PBEsol run on AlGaP2 [P4/mmm] finished: unit cell dimension a = 3.584 angstrom, c-axis lattice parameter = 5.061 angstrom
PBE run on Co1 Ni1 Pd2 [P-6m2] finished: unit cell dimension a = 2.698 angstrom, c-axis lattice parameter = 8.491 angstrom, density = 10.25 g/cc, nearest-neighbor distance averaged over all atoms = 2.626 angstrom, mean Pd–neighbor distance (12 nearest neighbors) = 2.665 angstrom
r2SCAN run on In5AlP6 [Pm], Cd substituting for In (site 2 of 5), 1 in 10 finished: computed widest band gap in the vicinity of the Fermi level = 1.123 eV, computed E_gap (HOMO-LUMO) = 0.000 eV
MACE-MPA-0 (machine-learned potential) run on anti-Ruddlesden-Popper Sr4Sb2O finished: B_0 = 41 GPa
WC run on Ag4 Al1 [R-3m], point defect In_Ag (next to 9 Ag and 3 Al), 25% In finished: density of states within about 0.4 eV of the Fermi energy = 0.300 states/eV per atom
r2SCAN+rVV10 run on As2 Ca1 Pd2 [I4/mmm], (100) facet, 6.4 Å film (remark: doubtful: it includes the strain energy of another functional's geometry) finished: surface formation energy = 1.08 J/m^2
PBE run on ordered Cu2Sb0.5As0.5 [P4mm], point defect P_As, under +2.25% of biaxial strain in the (001) plane, 1 in 4 finished: substitutional energy = 0.16 eV
HSE03 run on S3 Se3 Sn2 Ti1 [P3m1], point defect Se_S^{0} (site 2 of 3), 36-atom cell finished: computed widest band gap in the vicinity of the Fermi level = 0.762 eV, computed E_gap (HOMO-LUMO) = 0.762 eV
LDA run on N6 Ta1 W5 [P3m1] finished: density of states within about 0.4 eV of the Fermi energy = 0.677 states/eV per atom
PBE run on Ag2Se [P212121], (001) surface, 7.7 Å film finished: surface formation energy = 0.16 J/m^2
PBEsol run on Co3Ru [P63/mmc], Fe substituting for Ru, 1 in 6 finished: density of states within about 0.4 eV of the Fermi energy = 1.395 states/eV per atom, spin polarization ratio near the Fermi energy = 15.55 %, total magnetization of the cell = 19.77 μB, largest single-site spin moment (m_max) = 2.522 μB
revPBE run on Bi1 In1 [P4/nmm], point defect Sn_Bi, 12.5% Sn finished: density of states within about 0.4 eV of the Fermi energy = 0.380 states/eV per atom
LDA run on As2 Ni4 Zr1 [P4_2/mnm], (001) facet, 7.4 Å film finished: density of states within about 0.2 eV of the Fermi energy = 0.804 states/eV per atom
r2SCAN run on ordered Mg0.5Zn0.5O [Cmmm], (010) facet, 11.7 Å film finished: surface formation energy = 3.53 J/m^2
HSE06 run on ordered Hg0.5Zn0.5Se0.5Te0.5 [R3m], point defect Cu_Hg, 1 in 7 (remark: doubtful: the step to a band edge, which was taken from another method's bands, may not hold here) finished: computed E_gap (HOMO-LUMO) = 0.045 eV
LDA run on α-quartz SiO2 [P3221], (0001) surface, 12.7 Å film finished: valence band maximum below the vacuum level = 8.64 eV; vs observed: SiO2 (amorphous): ionisation energy = 9.4 eV
LDA run on TiNb5C3N3 [Cm] finished: density of states within about 0.4 eV of the Fermi energy = 0.396 states/eV per atom
PBEsol run on CaC2-II [C2/c], (010) facet, 6.1 Å film finished: EA = 3.23 eV
LDA run on Ni2AlAs [Pmn21], Zn substituting for Al, under -0.8% of biaxial strain in the (001) plane (on the ordered crystal's own axes), 12.5% Zn finished: density of states within about 0.4 eV of the Fermi energy = 0.358 states/eV per atom
PBE run on CrB-type CaSi [Cmcm] finished: ΔE_f = -0.54 eV per atom; vs observed: formation enthalpy = -99.21 kJ/mol, or -0.5141 eV/atom (powder, 298 K, Knudsen effusion mass spectrometry and microbalance)
HSE06@PBE run on ordered MgGe0.5Si0.5O3 [R3] finished: computed widest band gap in the vicinity of the Fermi level = 6.868 eV, computed E_gap (HOMO-LUMO) = 6.868 eV
TASK run on ordered Sn0.25Si0.25Ge0.5O2 [P-1] finished: computed bandgap energy = 3.48 eV
PBE run on chalcopyrite AgInSe2 [I-42d], neutral In vacancy, 32-atom cell finished: computed widest band gap in the vicinity of the Fermi level = 0.201 eV, computed E_gap (HOMO-LUMO) = 0.000 eV; vs observed: undoped AgInSe2 (chalcopyrite, I-42d): band gap = 1.23 eV (100 K, optical absorption)
HSE06 run on rutile MnF2 [P4_2/mnm] finished: computed widest band gap in the vicinity of the Fermi level = 4.843 eV, computed E_gap (HOMO-LUMO) = 4.843 eV, largest single-site spin moment (m_max) = 4.642 μB; vs observed: band gap = 9.0 eV (rutile), ordered moment = 5 μB (rutile, for Mn)